Simulation summary

Task: estimate the PBEsol result for Au3PO4 [P-43m].
Answer: lowest q = 0 optical phonon frequency ν_opt (minus sign if imaginary) -111.2 cm^-1, reflectance (589 nm) 14.41 %, optical constant n at 589 nm 1.874, extinction coefficient at 589 nm 0.706, optical constant n at 193 nm 2.200 and extinction coefficient at 193 nm 1.107

Task: estimate the rVV10 result for C2H8ClNOPb [P-1].
Answer: lowest q = 0 optical phonon frequency ν_opt (minus sign if imaginary) 26.07 cm^-1

Q: What does optB88-vdW give for hcp Cd (pressurized to 1.5 GPa)?
A: The lowest q = 0 optical phonon frequency ν_opt (minus sign if imaginary) is 48.78 cm^-1.

Q: What does r²SCAN+D4 give for purple plague (AuAl2) [Fm-3m]?
A: The lowest q = 0 optical phonon frequency ν_opt (minus sign if imaginary) is 235.7 cm^-1.

Task: estimate the MACE-MPA-0 (machine-learned potential) result for Ba7ScBi2O2 [I4/mmm].
Answer: lowest q = 0 optical phonon frequency ν_opt (minus sign if imaginary) -30.82 cm^-1

Q: What does MACE-MPA-0 (machine-learned potential) give for PbSc2Sb [Cmcm]?
A: The lowest q = 0 optical phonon frequency ν_opt (minus sign if imaginary) is 26.93 cm^-1.

Q: What does SevenNet-0 (machine-learned potential) give for CdLiRbSe2 [I-4m2]?
A: The lowest q = 0 optical phonon frequency ν_opt (minus sign if imaginary) is 34.19 cm^-1.

Q: What does MACE-MPA-0 (machine-learned potential) give for IrPt3Ge4 [C2/m]?
A: The lowest q = 0 optical phonon frequency ν_opt (minus sign if imaginary) is 11.32 cm^-1.

Q: What does PBEsol give for cubic NiO (+1.6% equibiaxial strain in (001)) (remark: not the ground state; doubtful)?
A: The lowest q = 0 optical phonon frequency ν_opt (minus sign if imaginary) is 276.4 cm^-1.

Task: estimate the PET-MAD-S 1.6 (machine-learned potential) result for Ag2BeGeS4 [I-42m].
Answer: lowest q = 0 optical phonon frequency ν_opt (minus sign if imaginary) 48.63 cm^-1

Q: What does PET-OMat-S (machine-learned potential) give for Al4PtIr3 [R-3m]?
A: The lowest q = 0 optical phonon frequency ν_opt (minus sign if imaginary) is 81.87 cm^-1.

Q: What does MACE-MPA-0 (machine-learned potential) give for PtAg5 [P-62m]?
A: The lowest q = 0 optical phonon frequency ν_opt (minus sign if imaginary) is 66.02 cm^-1.

Task: estimate the SevenNet-l3i5 (machine-learned potential) result for CuFe7 [Fm-3m].
Answer: lowest q = 0 optical phonon frequency ν_opt (minus sign if imaginary) 101.2 cm^-1

Task: estimate the HSE06 result for PbZn2AuBa [I4mm].
Answer: lowest q = 0 optical phonon frequency ν_opt (minus sign if imaginary) 37.09 cm^-1

Task: estimate the MACE-MPA-0 (machine-learned potential) result for Co6Ge5Al [Cmmm].
Answer: lowest q = 0 optical phonon frequency ν_opt (minus sign if imaginary) 90.81 cm^-1

Q: What does PBEsol give for ordered Ti5Zn4In0.5Ga0.5 [I4/mmm]?
A: The lowest q = 0 optical phonon frequency ν_opt (minus sign if imaginary) is 65.48 cm^-1.

Task: estimate the PBEsol result for ZnPb3Te4 [R-3m].
Answer: lowest q = 0 optical phonon frequency ν_opt (minus sign if imaginary) 26.28 cm^-1

Q: What does PBEsol give for V5Mo2 [I4/mmm]?
A: The lowest q = 0 optical phonon frequency ν_opt (minus sign if imaginary) is 65.55 cm^-1.

Q: What does r²SCAN give for Be3MgSe4 [P-43m]?
A: The lowest q = 0 optical phonon frequency ν_opt (minus sign if imaginary) is 115.9 cm^-1.

Task: estimate the PET-OMAD-S+D3(BJ) (machine-learned potential) result for C38H40Cl6N6O2S2 [P-1] (pressurized to 2 GPa).
Answer: lowest q = 0 optical phonon frequency ν_opt (minus sign if imaginary) 35.23 cm^-1

Q: What does HSE06 give for ZnAgCaSi2 [I-4m2]?
A: The lowest q = 0 optical phonon frequency ν_opt (minus sign if imaginary) is 93.15 cm^-1.

Q: What does PET-OMat-S (machine-learned potential) give for Au2InSb3 [Imm2]?
A: The lowest q = 0 optical phonon frequency ν_opt (minus sign if imaginary) is 18.93 cm^-1.

Q: What does PBEsol give for Al3Ag3Co2 [P4/mmm]?
A: The lowest q = 0 optical phonon frequency ν_opt (minus sign if imaginary) is 73.86 cm^-1.

Task: estimate the MACE-MPA-0 (machine-learned potential) result for NiCo2Hf3Si3 [P3m1].
Answer: lowest q = 0 optical phonon frequency ν_opt (minus sign if imaginary) 62.95 cm^-1

As measured, LuF3 (Pnma) has an electronic permittivity of 2.453 (along c, 295 K, polarized infrared reflectance) and a refractive index of 1.525 (at 589 nm).
Task: estimate the PBEsol result for LuF3 [Pm-3m].
Answer: lowest q = 0 optical phonon frequency ν_opt (minus sign if imaginary) 94.95 cm^-1, mean high-frequency relative permittivity 2.031, long-wavelength index of refraction (isotropic average) 1.425 and optical anisotropy Δn (n_e − n_o) 0.000

Q: What does PET-OMat-S (machine-learned potential) give for Ni2CuAl4 [I4/mmm]?
A: The lowest q = 0 optical phonon frequency ν_opt (minus sign if imaginary) is 66.47 cm^-1.

Task: estimate the PET-OMat-S (machine-learned potential) result for Ni2F5 [C2/c].
Answer: lowest q = 0 optical phonon frequency ν_opt (minus sign if imaginary) -303.7 cm^-1

Q: What does SG4 give for K2SiS3 [C2/m]?
A: The lowest q = 0 optical phonon frequency ν_opt (minus sign if imaginary) is 39.36 cm^-1.

Q: What does PET-OMat-S (machine-learned potential) give for Al8Pt3AgRu4 [I4/mmm]?
A: The lowest q = 0 optical phonon frequency ν_opt (minus sign if imaginary) is 90.25 cm^-1.

Task: estimate the MACE-MPA-0 (machine-learned potential) result for HfSrP2O8 [P-3].
Answer: lowest q = 0 optical phonon frequency ν_opt (minus sign if imaginary) -68.09 cm^-1

Q: What does N12 give for Pb2CdCa4 [R-3m]?
A: The lowest q = 0 optical phonon frequency ν_opt (minus sign if imaginary) is 48.12 cm^-1.

Q: What does PET-OMat-S+D3(BJ) (machine-learned potential) give for CaMn2O8 [P-3m1]?
A: The lowest q = 0 optical phonon frequency ν_opt (minus sign if imaginary) is 32.33 cm^-1.